Calculated properties

r2SCAN predicts that YCd2SbO6 (space group R3) has a lattice constant a of 5.601 Å and a lattice constant c of 14.56 Å.

r2SCAN predicts that trigonal Ba₃HfO₉Sc₂ (space group P3̄m1) has a lattice constant a of 5.910 Å and a lattice constant c of 7.252 Å.

PBEsol gives Co3GaAl3 (space group R-3m) a lattice constant a of 7.945 Å and a lattice constant c of 4.881 Å.

r2SCAN gives As substituting for O (site 1 of 5) in CaGe2O5 (space group P-1) (1 in 20) a lattice constant a of 5.724 Å, a lattice constant b of 5.556 Å, a lattice constant c of 7.066 Å, a mean distance from the doped site to its 2 nearest neighbours of 2.365 Å and a change in volume per atom of 6.696 %.

r2SCAN predicts that the point defect Cd_{Mg} in hexagonal AlMgZn (space group P6̄2m) (16.7% Cd doping) has a lattice constant a of 6.786 Å, a lattice constant c of 3.977 Å, a mean distance from the doped site to its 11 nearest neighbours of 2.992 Å and a change in volume per atom of 0.585 %.

HSE06 gives monoclinic Cd₇Se₅Te₃Zn (space group Pm) a lattice constant a of 7.652 Å, a lattice constant b of 4.412 Å and a lattice constant c of 14.45 Å.

PBEsol gives Y3PtAl3Si2 (space group P-62m) a lattice constant a of 6.841 Å, a lattice constant c of 4.196 Å, a density of 5.847 g/cm³, a mean distance to the nearest neighbour of 2.728 Å and a shortest distance between two atoms of 2.652 Å.

r2SCAN predicts that the point defect Pb_{Ag} in tetragonal AgO₂Rb₅Te (space group P4/mmm) (1 out of 4) has a lattice constant a of 5.699 Å, a lattice constant c of 9.579 Å, a mean distance from the doped site to its 2 nearest neighbours of 2.141 Å and a change in volume per atom of 1.263 %.

HSE06 predicts that the point defect Cr_{Cd} in wurtzite-stannite CdCu₂S₄Si (1 out of 4) has a lattice constant a of 7.668 Å, a lattice constant b of 6.435 Å, a lattice constant c of 6.259 Å, a mean distance from the doped site to its 4 nearest neighbours of 2.448 Å and a change in volume per atom of -0.954 %.

r2SCAN gives the point defect P_{N} (next to 1 Al and 2 Si) in monoclinic AlN₃SiSr (space group P2₁) (1 out of 24) a lattice constant a of 5.784 Å, a lattice constant b of 5.231 Å, a lattice constant c of 5.723 Å, a mean distance from the doped site to its 3 nearest neighbours of 2.186 Å and a change in volume per atom of 3.147 %.

r2SCAN gives Co substituting for Ni (next to 6 Fe and 6 Ni) in Fe2Ni7 (space group P-31m) (1 in 21) a lattice constant a of 4.299 Å, a lattice constant c of 6.082 Å, a mean distance from the doped site to its 12 nearest neighbours of 2.482 Å and a change in volume per atom of 0.073 %.

r2SCAN gives W2MoAl3N6 (space group P3m1) a lattice constant a of 3.012 Å and a lattice constant c of 17.00 Å.

r2SCAN predicts that the point defect Ge_{Sb} (next to 4 In and 2 Sb) in orthorhombic ordered In₀.₄Ga₀.₆Sb (space group F222) (1 out of 15) has a lattice constant a of 3.154 Å, a lattice constant b of 7.904 Å, a lattice constant c of 39.72 Å, a mean distance from the doped site to its 6 nearest neighbours of 2.907 Å and a change in volume per atom of -1.483 %.

r2SCAN predicts that the point defect Cu_{Ni} in tetragonal MgNiSi (space group P4/nmm) (1 out of 8) has a lattice constant a of 3.868 Å, a lattice constant c of 6.007 Å, a mean distance from the doped site to its 4 nearest neighbours of 2.369 Å and a change in volume per atom of 0.660 %.

r2SCAN predicts that Hf substituting for Zr (3-fold site) in ZrWN2 (space group P-6) (11.1% Hf) has a lattice constant a of 5.269 Å, a lattice constant c of 5.862 Å, a mean distance from the doped site to its 3 nearest neighbours of 2.105 Å and a change in volume per atom of -0.182 %.

r2SCAN gives Sc3CoIn2 (space group P4/mmm) a lattice constant a of 3.281 Å, a lattice constant c of 11.25 Å, a density of 5.806 g/cm³, a mean distance to the nearest neighbour of 2.931 Å and a shortest distance between two atoms of 2.758 Å.

r2SCAN predicts that Ir substituting for Pt in Rh2Pt (space group P-3m1) (1 in 9) has a lattice constant a of 2.719 Å, a lattice constant c of 6.665 Å, a mean distance from the doped site to its 12 nearest neighbours of 2.719 Å and a change in volume per atom of -0.320 %.

r2SCAN predicts that tetragonal Ag₅O₄PSe (space group P4/nmm) has a lattice constant a of 6.873 Å and a lattice constant c of 7.286 Å.

r2SCAN gives the point defect Pt_{Cu} in monoclinic Cu₂GeHgSSe₃ (space group Cm) (1 out of 8) a lattice constant a of 8.081 Å, a lattice constant b of 8.087 Å, a lattice constant c of 6.837 Å, a mean distance from the doped site to its 4 nearest neighbours of 2.471 Å and a change in volume per atom of 0.773 %.

r2SCAN gives orthorhombic AlNZr₃ (space group Cmcm) a lattice constant a of 3.373 Å, a lattice constant b of 11.55 Å, a lattice constant c of 8.986 Å, a density of 5.973 g/cm³, a mean distance to the nearest neighbour of 2.396 Å and a mean distance from Al to its 8 nearest neighbours of 2.915 Å. When it is measured, a = 3.369, b = 11.498, c = 8.982 Å (single crystal, single-crystal X-ray diffraction, on the paper's own axes).

PBEsol gives the point defect Gd_{La} in orthorhombic Cu₂La₂O₅ (space group Pbam) (1 out of 8) a lattice constant a of 5.432 Å, a lattice constant b of 10.35 Å, a lattice constant c of 3.839 Å and a change in volume per atom of -0.436 %.

r2SCAN predicts that tetragonal Au₃In₄La (space group P4/mmm) has a lattice constant a of 4.542 Å and a lattice constant c of 9.244 Å.

r2SCAN+D3(BJ) gives trigonal MgMn₂O₈ (space group P3̄m1) a lattice constant a of 5.552 Å, a lattice constant c of 5.527 Å, a density of 2.951 g/cm³, a mean distance to the nearest neighbour of 1.629 Å and a mean spacing of the layers of 5.527 Å.

r2SCAN gives tetragonal AlHf₄Ni (space group I422) a lattice constant a of 6.714 Å and a lattice constant c of 5.004 Å.

r2SCAN predicts that O substituting for N (site 2 of 7) in Hf2Zr2Ti3N7 (space group R3m) (14.3% O) has a lattice constant a of 3.124 Å, a lattice constant c of 54.01 Å, a mean distance from the doped site to its 6 nearest neighbours of 2.276 Å and a change in volume per atom of 0.135 %.

r2SCAN gives hexagonal MoN₂ (space group P6̄m2) a lattice constant a of 2.906 Å and a lattice constant c of 3.876 Å.

r2SCAN predicts that monoclinic Ni₂Si₄Zr₃ (space group C2/m) has a lattice constant a of 9.688 Å, a lattice constant b of 3.919 Å, a lattice constant c of 7.670 Å, a density of 6.056 g/cm³, a mean distance to the nearest neighbour of 2.407 Å and a β of the conventional cell of 108.6 °.

PBEsol gives the point defect Sc_{Ti} (site 1 of 2) in trigonal C₆NbTa₃Ti₂ (space group P3m1) (1 out of 8) a lattice constant a of 3.118 Å, a lattice constant c of 15.25 Å, a mean distance from the doped site to its 6 nearest neighbours of 2.235 Å and a change in volume per atom of 0.711 %.

r2SCAN gives H substituting for O in rock-salt ZnO (space group Fm-3m) (1 in 16) a lattice constant a of 4.296 Å, a mean distance from the doped site to its 6 nearest neighbours of 2.185 Å and a change in volume per atom of 1.379 %.

r2SCAN gives the point defect Mg_{In} in orthorhombic GaInO₄Zn (space group Cmcm) (1 out of 4) a lattice constant a of 5.699 Å, a lattice constant b of 9.020 Å, a lattice constant c of 6.373 Å, a mean distance from the doped site to its 6 nearest neighbours of 2.124 Å and a change in volume per atom of -1.739 %.

r2SCAN gives Al substituting for B in AlB2-type NbB2 (space group P6/mmm) (2.78% Al) a lattice constant a of 3.131 Å, a lattice constant c of 3.330 Å, a mean distance from the doped site to its 3 nearest neighbours of 1.998 Å and a change in volume per atom of 2.056 %.

r2SCAN gives M'-type O₄TaY a lattice constant a of 5.116 Å, a lattice constant b of 5.459 Å and a lattice constant c of 5.305 Å. When it is measured, a = 5.11, c = 5.292 Å (XRD, on the paper's own axes).